{"compound": "Ga2MgSc2", "space_group": "P4/mbm, tetragonal", "system": "Mg-site Pb, on 1 of 6 sublattice sites", "method": "PBEsol", "lattice parameter a [Å]": 7.205, "c [Å]": 3.747, "average bond length at the dopant site (4 nearest neighbors) [Å]": 2.967, "change in average atomic volume [%]": 0.276}
{"compound": "CNbOV", "space_group": "R3m, rhombohedral", "system": "C-site P, 14.3% P doping", "method": "LDA", "density of states within about 0.4 eV of the Fermi energy [states/eV per atom]": 0.520}
{"compound": "Cs4HfZrIBr11", "space_group": "Cm", "method": "PBEsol", "calculated Eg [eV]": 2.43}
{"compound": "copper chromium disulfide (CuCrS2)", "space_group": "R3m, rhombohedral", "system": "(11-20)-oriented surface, 6.9 Å thick", "method": "PBEsol", "calculated Eg [eV]": 0.00, "observed": "CuCrS2 (R3m): band gap 0.83 eV (nanostructure, UV-vis-NIR absorption)"}
{"compound": "La2MoN4Ti", "space_group": "P-6m2, hexagonal", "system": "neutral Mo monovacancy, simulation box of 32 atoms", "method": "PBEsol", "density of states within about 0.4 eV of the Fermi energy [states/eV per atom]": 0.362}
{"compound": "defect chalcopyrite cadmium gallium selenide", "system": "Cd-site Tl, on 1 of 5 sublattice sites", "method": "TPSS", "remark": "doubtful", "total magnetization of the cell [μ_B]": 0.925}
{"compound": "palladium diantimonide (PdSb2)", "space_group": "C2/c, monoclinic", "system": "(001)-oriented surface, 15.0 Å thick", "method": "LDA", "remark": "doubtful: it includes the strain energy of another functional's geometry", "γ_surf [J/m2]": 0.94}
{"compound": "AlInN4ScY", "space_group": "Pmm2, orthorhombic", "method": "PBEsol", "remark": "doubtful: the cell and its end members may not have kept one structure", "energy of mixing ΔE_mix (reference states: YScIn2N4 and YScAl2N4, both in space group Pmm2) [meV atom⁻¹]": 20.33}
{"compound": "KLaS4Si", "space_group": "P2_1/m, monoclinic", "system": "La-site Ba, on 1 of 4 sublattice sites", "method": "r2SCAN", "ΔE_sub [eV]": 2.38}
{"compound": "(001)-oriented NiPdSi2 surface", "space_group": "P2_1, monoclinic", "system": "13.9 Å thick", "method": "PBEsol", "density of states within about 0.2 eV of the Fermi energy [states/eV per atom]": 0.400}
{"compound": "LiFeF4", "space_group": "Cmmm", "method": "PET-OMat-S (machine-learned potential)", "remark": "not the ground state", "Hill-averaged shear modulus GH [GPa]": 20.11, "Hill-averaged Young's modulus [GPa]": 53.39, "Poisson's ratio (Voigt–Reuss–Hill average)": 0.327, "polycrystalline longitudinal sound velocity [km s⁻¹]": 4.825, "transverse acoustic velocity vT in polycrystalline form [km s⁻¹]": 2.444, "Debye temperature ΘD from the average sound velocity [K]": 362.3}
{"compound": "laffittite (AgAsHgS3)", "system": "neutral S monovacancy (next to 2 Ag, 1 As and 1 Hg), simulation box of 36 atoms", "method": "r2SCAN", "average outward breathing displacement of the defect's nearest neighbours [Å]": -0.304, "largest displacement of a host atom [Å]": 1.162}
{"compound": "InPS4", "space_group": "I-4, tetragonal", "system": "P-site Sn, on 1 of 5 sublattice sites", "method": "LDA", "ΔE_sub [eV]": 1.46}
{"compound": "SSe3Sn2", "space_group": "Cm, monoclinic", "system": "atomically thin sheet, layer number N = 1", "method": "PBE+D3(BJ)", "calculated minimum vertical band gap [eV]": 0.890}
{"compound": "Ge3Si4Sn", "space_group": "P3m1, trigonal", "system": "Ge-site As (site 1 of 3), on 1 of 12 sublattice sites", "method": "PBEsol", "density of states within about 0.4 eV of the Fermi energy [states/eV per atom]": 0.181}
{"compound": "GeSi15", "space_group": "P3m1", "system": "neutral Si interstitial, 48-atom cell", "method": "PBE", "remark": "doubtful", "total magnetization of the cell [μ_B]": 0.228, "largest on-site spin moment [μ_B]": 0.063}
{"compound": "F6K2MgZn", "space_group": "Fm-3m, cubic", "method": "r²SCAN+D3(BJ)", "transverse acoustic velocity vT in polycrystalline form [km s⁻¹]": 3.546, "Debye temperature ΘD from the average sound velocity [K]": 502.4}
{"compound": "(010)-oriented AlIn2N4Sc surface", "space_group": "Cm, monoclinic", "system": "8.6 Å thick", "method": "HSEsol", "calculated minimum vertical band gap [eV]": 2.036}
{"compound": "(110)-oriented chalcopyrite silver gallium selenide surface", "space_group": "I-42d, tetragonal", "system": "8.4 Å thick", "method": "vdW-DF-C09", "E_vac − E_CBM [eV]": 4.38}
{"compound": "Al2As3Ga", "space_group": "Imm2, orthorhombic", "method": "PET-OMat-S+D3(BJ) (machine-learned potential)", "E_f [eV/atom]": -0.37}
{"compound": "Ag3H4LiPt2", "space_group": "C2, monoclinic", "method": "PET-OMat-S (machine-learned potential)", "remark": "doubtful: the cell and its end members may not have kept one structure", "energy of mixing ΔE_mix (reference states: PtAg2H2 and PtLi2H2, both in space group Immm) [meV atom⁻¹]": 1.118}
{"compound": "zircon (ZrSiO4)", "system": "(110)-oriented surface, 7.0 Å thick", "method": "PBE", "ionization energy [eV]": 7.73}
{"compound": "(100)-oriented GeSi surface", "space_group": "I-4m2, tetragonal", "system": "slab thickness 7.9 Å, H-passivated", "method": "PBE", "remark": "doubtful: it includes the strain energy of another functional's geometry", "surface energy γ relative to the bulk crystal and gas-phase H2 [J/m2]": 0.223}
{"compound": "(110)-oriented fluorite-type strontium chloride surface", "space_group": "Fm-3m, cubic", "system": "22.0 Å thick", "method": "LDA", "E_vac − E_CBM [eV]": 2.00}